HSE06 predicts that Sr2ZrRuO6 (I4/m) (+3.6% biaxial strain in the (001) plane) has a largest single-site spin moment (m_max) of 1.584 Bohr magnetons.

LAK predicts that CaNdZnTaO6 (F-43m) (on the lattice of SrNdZnTaO6) has a largest single-site spin moment (m_max) of 2.950 Bohr magnetons.

PBEsol predicts that La2TiNiO6 (lanthanum titanium nickel oxide) (Fm-3m, No. 225) has a largest single-site spin moment (m_max) of 1.525 Bohr magnetons. When La2TiNiO6 (P21/c) is measured, the ordered moment is 2.05 μB (for Ni, 1.5 K, neutron powder diffraction).

r²SCAN predicts that CsTl2FeF6 (cesium thallium iron fluoride) (Fm-3m, No. 225) has a largest single-site spin moment (m_max) of 4.290 Bohr magnetons.